Calculated properties

Crystal & Symmetry & Theory & Result & measured \\
\hline
intermetallic Ba2IrPtSn4 & Amm2 & DFT (r2SCAN) & elastic constant (C11) 101 GPa; elastic constant (C12) 69.0 GPa; elastic constant (C13) 36.4 GPa; elastic constant (C22) 120 GPa; elastic constant (C23) 39.2 GPa; elastic constant (C33) 74.7 GPa & - \\
CuGeLa3Se7 & P63 & r²SCAN+rVV10 & bulk modulus 58 GPa & - \\
iridium germanide (Ir2Ge3) & R-3c & DFT (r2SCAN) & field gradient Vzz (Ge) 20.8 ×10²¹ V/m²; field gradient's asymmetry (Ge) 0.48; quadrupole coupling size (Ge) 98.6 MHz; highest NQR line (Ge) 16.1 MHz & - \\
La5FeAu2 & Pbam & DFT (r2SCAN) & magnetic moment 0.0 μB per atom & - \\
intermetallic Y3Ni4Al2 & C2/m & DFT (r2SCAN) & volume 18 Å³ per atom & - \\
thallium manganese vanadium chloride (TlMnVCl6) & C2 & r²SCAN+U+rVV10 & Curie temperature 8.0 K; mean field temperature 23 K; Curie Weiss temperature 15 K; magnon bandwidth 8.4 meV & - \\
InSbTe2 & R3m & r²SCAN+rVV10 & absorption of a small sphere in water (400 to 700 nm) 8.4 μm²/μm³; absorption of a small sphere in water (700 to 1350 nm) 1.7 μm²/μm³ & - \\
BaGa2O6Te & C2/c & r²SCAN shifted to the HSE06 gap & refractive index at long wavelengths 1.87; electronic permittivity 3.50; refractive index at 589 nm 1.91; birefringence at long wavelengths 0.109; birefringence at 589 nm 0.119; Abbe number 30 & - \\
rubidium potassium protactinium chloride (RbKPaCl6) & P-31c & r²SCAN+rVV10 & formation energy -2.3 eV per atom & - \\
Ba3GeS5 & I4/mcm & r²SCAN+rVV10 & volume 27 Å³ per atom & Ba3GeS5 (Pnma): volume 27.49 Å³/atom (296 K, diffraction) \\
Br3GdI3Na3 & R3 & hybrid DFT (HSE06) & computed band gap 4.2 eV & - \\
sodium magnesium hydride (NaMgH3) & Pnma & r²SCAN shifted to the HSE06 gap & onset of direct absorption at 1 per μm 5.14 eV; computed onset above band gap 0.62 eV; onset of direct absorption at 10 per μm 5.57 eV; direct absorption at 589 nm 0.00 per μm; efficiency of an ideal solar cell 0.5 μm thick by direct absorption 0.0 % & - \\
ReB2-type B2Mn & - & r²SCAN+SOC & magnetic anisotropy constant -0.16 MJ/m³; magnetic anisotropy energy -0.024 meV per magnetic atom & - \\
BaNa2OS & Cmcm & hybrid DFT (HSE06) & computed least direct gap 3.66 eV; computed band gap with spin-orbit coupling 3.65 eV & - \\
Ta4Nb5Rh & P4/mmm & DFT (r2SCAN) & states at the Fermi level 1.09 per eV per atom & - \\
CoF2S6 & P-1 & r²SCAN+rVV10 & energy above hull 199 meV/atom; cohesive energy 3.36 eV/atom; density 2.98 g/cm³ & - \\
CsRbK2OCl2 & I4mm & r²SCAN+rVV10 & volume 31 Å³ per atom & - \\
cesium lead cobalt bromide (CsPbCo2Br8) & R-3 & r²SCAN+U+rVV10 & states at Fermi level with spin-orbit coupling 0.60 per eV per atom & - \\
F3O3V2 & P1 & r²SCAN+U & largest spin moment within a sphere 0.73 μB & - \\
intermetallic BaLa2Ag3 & P4/mmm & DFT (r2SCAN) & volume 30 Å³ per atom & - \\
sodium magnesium tin selenide (Na2MgSnSe4) & C2 & r²SCAN+rVV10 & energy above hull 35 meV/atom; cohesive energy 3.35 eV/atom; density 4.04 g/cm³; formation energy with spin-orbit coupling -1.054 eV/atom & - \\
RuV3S6 & P6322 & DFT (r2SCAN) & elastic constant (C11) 177 GPa; elastic constant (C12) 22.7 GPa; elastic constant (C13) 39.7 GPa; elastic constant (C33) 164 GPa; elastic constant (C44) 86.7 GPa & - \\
BaMn2O8P2 & R-3 & r²SCAN+U & bulk modulus 72 GPa & - \\
lithium zirconium phosphide (Li2ZrP2) & P-3m1 & DFT (r2SCAN) & formation energy -1.1 eV per atom & - \\
titanium tantalum boride (Ti3Ta2B6) & Cmmm & DFT (r2SCAN) & shear modulus 224 GPa; Young's modulus 523 GPa; Poisson ratio 0.16; density 8.41 g/cm³; hydrostatic bulk modulus 259 GPa; universal anisotropy index 0.10 & - \\
francium fluoride (FrF5) & C2/c & r²SCAN shifted to the HSE06 gap & computed onset above band gap 0.10 eV; onset of direct absorption at 10 per μm 2.59 eV; direct absorption at 589 nm 0.00 per μm; efficiency of an ideal solar cell 0.5 μm thick by direct absorption 13.3 % & - \\
intermetallic HgSnBi2 & I-42d & r²SCAN+rVV10 & states at Fermi level with spin-orbit coupling 0.18 per eV per atom & - \\
intermetallic TcAl6 & Cmcm & DFT (r2SCAN) & shear modulus 73.6 GPa; Young's modulus 182 GPa; Poisson ratio 0.24; density 3.88 g/cm³; hydrostatic bulk modulus 117 GPa; universal anisotropy index 0.17 & density 3.83 g/cm³ (X-ray) \\
YVOSe2 & C2/m & hybrid DFT (HSE06) & computed least direct gap 0.53 eV & - \\
intermetallic Y8RhCu2 & C2/m & DFT (r2SCAN) & formation energy -0.2 eV per atom & - \\
intermetallic YFe8Al4 & I4/mmm & DFT (r2SCAN) & plasma frequency 3.42 eV; rms Fermi velocity 3.17 ×10⁵ m/s; resistivity times mean free path 16.3 ×10⁻¹⁶ Ω m²; lowest plasma frequency 3.08 eV; highest plasma frequency 3.57 eV; resistivity times mean free path along best axis 16.2 ×10⁻¹⁶ Ω m² & - \\
AsBaH & P21/m & r²SCAN+rVV10 & electrons per atom (filled shells, Ba 5p) 6.0; band centre from the valence band top (filled shells, Ba 5p) -13.18 eV; electrons per atom (filled shells, As 4s) 1.7; band centre from the valence band top (filled shells, As 4s) -9.76 eV; electrons per atom (filled shells, As 4p) 4.5; band centre from the valence band top (filled shells, As 4p) -1.67 eV & - \\